C6H8N2 (P21/c): theory against experiment

Volume: lab: 9.10 Å³/atom (20 K, diffraction); 9.54 Å³/atom (183 K, diffraction); 9.21 Å³/atom (296 K, diffraction) | calculated: HSE06+D3 8.901 Å³/atom; SevenNet-0+D3(BJ) (machine-learned potential) 8.489 Å³/atom; r2SCAN+D3(BJ) 8.53 Å³/atom; PET-MAD-S 1.6+D3(BJ) (machine-learned potential) 8.642 Å³/atom; rVV10 8.594 Å³/atom; r2SCAN+rVV10 8.44 Å³/atom